MgCu2In in P4/mmm by hybrid DFT (HSE06) → average volume per atom 16.2 Å^3/atom
Be2AsN3 in Cmc21 by DFT (PBEsol) → average volume per atom 8.6 Å^3/atom
Cd5SnS4Se2 in P-3m1 by DFT (PBEsol) → average volume per atom 21.1 Å^3/atom
Ag3BiTe4 in C2/m by HISS → average volume per atom 28.0 Å^3/atom
AuCdAs in P3m1 by r2SCAN+rVV10 → average volume per atom 21.1 Å^3/atom
AuMnO2 in C2/m by DFT (r2SCAN) (remark: not the ground state) → average volume per atom 12.6 Å^3/atom
tellurium in P3_121 by DFT (PBEsol) → average volume per atom 32.1 Å^3/atom; vs lab value: volume = 34.00 Å³/atom (diffraction)
Mn2FeNi in Pmm2, under 2 GPa pressure by MEAM (force field) → average volume per atom 11.8 Å^3/atom
indium monosulfide in Pnnm by PET-OMat-S (machine-learned potential) → average volume per atom 26.8 Å^3/atom; vs lab value: volume = 23.29 Å³/atom (diffraction)
AsPTe3 in Cm by rVV10 → average volume per atom 29.4 Å^3/atom
Ta3W2V in P4/mmm by DFT (r2SCAN) → average volume per atom 16.5 Å^3/atom
Au4Ni3 in I4/mmm by DFT (PBEsol) → average volume per atom 14.2 Å^3/atom
Hf3GeC in Cmcm by DFT (r2SCAN) → average volume per atom 16.7 Å^3/atom
Zn2SnGeAs4 in I-4 by hybrid DFT (HSE06) → average volume per atom 24.1 Å^3/atom
ordered Ga0.5Al0.5BSb2 in Pmm2, biaxial ε∥ = +2%, (001) plane by optPBE-vdW → average volume per atom 24.9 Å^3/atom
ordered Ga0.2Al0.8N in R3m, under 2 GPa pressure by DFT (PBEsol) → average volume per atom 10.6 Å^3/atom